Computed values

Sc4PtNi2Ga [R-3m] | PBEsol+DMFT | maximum dynamically screened moment of a d shell in the paramagnetic state 0.116 μB | largest instantaneous d-electron local moment 1.017 μB | quasiparticle mass enhancement 1/Z 1.172
Ta2Nb3 [I4/mmm] | DFT-PBEsol | second-order elastic constant C33 277.8 GPa | second-order elastic constant C44 40.17 GPa | ν (Hill average) 0.382 | polycrystalline longitudinal elastic wave velocity vl 4.619 km/s | transverse sound velocity vt of the polycrystalline aggregate 2.018 km/s | Debye temperature ΘD from the average sound velocity 260.9 K [measured: Nb0.6Ta0.4 (alloy, Im-3m): Debye temperature = 260 K]
Zr3TaNb8 [R3m] | SevenNet-0 (machine-learned potential) | enthalpy of formation 0.19 eV atom⁻¹
Mg4NiO5 [C2/m], 120-degree spiral spin configuration | hybrid DFT (HSE06) | magnetic moment 0.00 μB per atom
TaWSi4 [P4/nmm] | DFT-PBEsol | average DOS within approximately ±0.4 eV of the Fermi level 0.212 states/eV per atom
HfTa [Pm-3m] | PET-OMAD-S (machine-learned potential) | V/N 19.3 Å³/atom
CsIn3 [I-4m2], -1.5% uniaxial strain along [001] | hybrid DFT (HSE06) | V/N 35.8 Å³/atom [measured: unstrained CsIn3 (I-4m2): volume = 34.77 Å³/atom (diffraction)]
CuAu-ordered Ga2PAs, (001) biaxial strain, ε = -2% | DFT-PBEsol (remark: doubtful: the k-mesh, or the interpolation on it, may be too coarse) | one-third of the trace of the high-frequency dielectric tensor 11.96